{"compound": "AgCuS4", "space_group": "P2/m, No. 10", "method": "r2SCAN+rVV10", "calculated band gap [eV]": 0.00}
{"compound": "RbFeO2", "space_group": "Pbca, No. 61", "method": "r2SCAN+U", "net magnetic moment [μB per atom]": 0.00}
{"compound": "K2PtBi2", "space_group": "P21/c, No. 14", "method": "HSE06", "calculated band gap [eV]": 0.29}
{"compound": "BIBO (BiB3O6)", "method": "r²SCAN", "density [g/cm³]": 4.93, "energy above competing phases [meV/atom]": 12, "cohesive energy [eV/atom]": 6.09, "experimental value": "density = 5.01 g/cm³"}
{"compound": "Y2O2Te", "space_group": "I4/mmm, No. 139", "method": "r2SCAN+rVV10", "volume [Å³ per atom]": 18.9}
{"compound": "SrRu2Si2", "space_group": "I4/mmm, No. 139", "method": "r²SCAN", "shear modulus [GPa]": 67.6, "Young's modulus [GPa]": 158}
{"compound": "BaAlBO4", "space_group": "P63", "method": "r²SCAN", "density [g/cm³]": 4.46, "energy above competing phases [meV/atom]": 29, "cohesive energy [eV/atom]": 6.40}
{"compound": "RbTlSbF5", "space_group": "Cm, No. 8", "system": "gap: HSE06, wavelength: 589, thickness: 500", "method": "r2SCAN+rVV10", "calculated Kane energy of the transition across the least direct gap [eV]": 1.33}
{"compound": "Cs2CrO3", "space_group": "Cmcm, No. 63", "method": "r²SCAN", "density [g/cm³]": 4.53, "cohesive energy [eV/atom]": 4.22}
{"compound": "TlNiO3", "space_group": "R3, No. 146", "method": "r2SCAN+U+rVV10", "energy above competing phases [meV/atom]": 46}
{"compound": "CeCo2Ni2Si", "space_group": "Amm2, No. 38", "method": "r²SCAN", "calculated band gap [eV]": 0.00}
{"compound": "AgB3O5", "space_group": "C2, No. 5", "method": "r2SCAN+rVV10", "volume [Å³ per atom]": 9.7}
{"compound": "LaScO3", "space_group": "R-3c, No. 167", "method": "r²SCAN", "volume [Å³ per atom]": 13.3, "experimental value": "LaScO3 (Pnma): volume = 13.31 Å³/atom (diffraction)"}
{"compound": "Zr3Nb2Rh3", "space_group": "P63/mcm, No. 193", "method": "PBE", "net magnetic moment [μB per atom]": 0.00}
{"compound": "MnRuOs3", "space_group": "Cmcm, No. 63", "system": "double counting: fixed, kelvin: 600", "method": "PBEsol+DMFT at 600 K with a fixed double counting, paramagnetic", "paramagnet's gap by DMFT [eV]": 0.0, "mass enhancement by DMFT": 1.8, "electronic heat capacity coefficient γ by DMFT, per formula unit [mJ/(mol K²)]": 18.9, "lasting local moment by DMFT [μB]": 1.5, "instantaneous local moment by DMFT [μB]": 2.61}
{"compound": "AlI3", "space_group": "P21/c, No. 14", "method": "r2SCAN+D4", "density [g/cm³]": 3.98, "energy above competing phases [meV/atom]": -201, "experimental value": "density = 3.98 g/cm³ (288 to 298 K)"}
{"compound": "SD-Li2PO2N", "method": "HSE06", "net magnetic moment [μB per atom]": 0.00}
{"compound": "PrOs2B2", "space_group": "Fddd", "method": "PBE", "bulk modulus [GPa]": 194}
{"compound": "NaLu2TaO4F4", "space_group": "I-4, No. 82", "method": "DD-r2SCANH with spin-orbit coupling", "excess of the least direct gap over the band gap by DD-r2SCANH [eV]": 0.00}
{"compound": "Li2NiAlO4", "space_group": "Imma, No. 74", "method": "r2SCAN+U", "net magnetic moment [μB per atom]": 0.19}
{"compound": "Ni2BeSi", "space_group": "P21, No. 4", "method": "PBEsol", "density [g/cm³]": 6.43, "states at Fermi level [per eV per atom]": 0.26}
{"compound": "SrPdZn", "space_group": "Pnma, No. 62", "method": "r²SCAN", "volume [Å³ per atom]": 22.2}
{"compound": "Hf2InN", "space_group": "P63/mmc", "method": "r²SCAN", "volume [Å³ per atom]": 16.7}
{"compound": "SbTeCl", "space_group": "P63mc, No. 186", "method": "r2SCAN+rVV10", "net magnetic moment [μB per atom]": 0.00}